Calculated properties

crystal, symmetry, case, functional, remark, result, measured
Cr3Rh4, "I4/mmm, tetragonal", -, r2SCAN, -, density of states within about 0.2 eV of the Fermi energy 0.921 states/eV per atom, -
C4Cr2Hf3N, "R3m, rhombohedral", -, PBEsol, doubtful, heat of formation -0.7 eV per atom, -
C8Si5V3, "P3m1, trigonal", -, PBEsol, -, crystal density 3.767 g/cm3; mean nearest-neighbour distance 1.895 Å; cell parameter a 3.090 Å; unit-cell parameter c 20.76 Å; mean distance between the vanadium site and the 4 closest atoms 1.949 Å, -
Al7Ti, "Fm-3m, cubic", (001)-plane biaxial strain: -1%, r2SCAN, -, crystal density 3.124 g/cm3; mean nearest-neighbour distance 2.793 Å; shortest Al–neighbor distance in the first coordination shell 2.793 Å; largest Al–ligand distance in the first coordination shell 2.823 Å; strain component in the direction normal to (001) 1.108 %, -
ClN, "F-43m, cubic", -, LDA, doubtful: it includes the strain energy of another functional's geometry, energy relative to the P-1 phase 2434 meV/atom, -
As2La2Pd, "P63/mmc, hexagonal", pressurized to 0.5 GPa, HSE06, -, theoretical electronic band gap 0.0 eV, -
AlAs6BGa4, "P3m1, trigonal", (11-20)-plane biaxial strain: +2%, HSE06, -, theoretical minimum vertical band gap 0.572 eV; ΔE vs. the undeformed cell 8.978 meV/atom; avg. in-plane stress (+ = tension) 3.319 GPa, -
Au2Mn, "I4/mmm, tetragonal", -, LDA, -, density of states within about 0.2 eV of the Fermi energy 0.336 states/eV per atom; ⟨vF⟩ 7.276 10⁵ m/s; spin polarization near EF -5.70 %; largest local spin magnetic moment μ_spin 3.578 μB, "ordered moment 3.04 μB (tetragonal, for Mn, 290 K)"
PtTaW2, "Fm-3m, cubic", -, RPA@PBEsol, doubtful: it includes the strain energy of another functional's geometry, heat of formation 0.2 eV per atom, -
BaAsF, Cmcm, -, HSE06, -, theoretical electronic band gap 0.0 eV, -
Co2Pd, "P-3m1, trigonal", -, LDA, -, theoretical electronic band gap 0.0 eV, -
Hf2S6V, "R-3, rhombohedral", pressurized to 2 GPa, rev-vdW-DF2, doubtful, 589 nm extinction coefficient 1.822, -
CdMgS4Zn2, "I-42m, tetragonal", "+2.25% biaxial strain in (001), no Poisson relaxation", HSE06, -, electron effective mass m* 0.21 m0, -
Cd2Hg2SeTe3, "P1, triclinic", -, r2SCAN, -, heat of formation -0.4 eV per atom, -
C22H12N2O2S, P-1, at 2 GPa, rVV10, -, cell volume per atom 9 Å3/atom, "C22H12N2O2S (P-1) at ambient pressure: volume 10.21 Å³/atom (173 K, diffraction)"
Pt3Ti2W, "P3m1, trigonal", pressurized to 6 GPa, r2SCAN-L, -, spin polarization near EF -0.95 %; largest local spin magnetic moment μ_spin 0.422 μB, -
AuWZr2, "P4/mmm, tetragonal", -, MACE-MPA-0 (machine-learned potential), -, C44 51.04 GPa; Voigt-Reuss-Hill Poisson ratio ν_VRH 0.318; polycrystalline longitudinal sound velocity 4.013 km s⁻¹; transverse acoustic velocity vT in polycrystalline form 2.072 km s⁻¹; θD^el 257.4 K, -
Cd4SSe3, "Pmm2, orthorhombic", -, evGW0@r2SCAN, -, theoretical minimum vertical band gap 1.637 eV, -
Ag5S4Sb, "C2/m, monoclinic", under uniaxial strain of -2% in the [100] direction, r2SCAN, -, ΔE vs. the undeformed cell 1.846 meV/atom; uniaxial stress (tension positive) -1.418 GPa, -
CoAu2In2, P3m1, -, HSE06, -, theoretical electronic band gap 0.0 eV, -
Nb4PtRu5, "C2/m, monoclinic", -, r2SCAN+rVV10, -, density of states within about 0.2 eV of the Fermi energy 0.582 states/eV per atom, -
Nb5Ge3, I4/mcm, at 10 GPa, PBEsol, -, density of states within about 0.4 eV of the Fermi energy 0.430 states/eV per atom, -
FeMnSe2, "P-4m2, tetragonal", "under uniaxial strain of +3% in the [001] direction, other dimensions fixed", LDA, -, density of states within about 0.2 eV of the Fermi energy 0.887 states/eV per atom; ⟨vF⟩ 2.356 10⁵ m/s; spin polarization near EF 5.82 %; largest local spin magnetic moment μ_spin 1.747 μB, -
Ni2Te6V, "C2/m, monoclinic", -, HSE06, -, density of states within about 0.2 eV of the Fermi energy 0.191 states/eV per atom; spin polarization near EF 12.01 %; largest local spin magnetic moment μ_spin 2.051 μB, -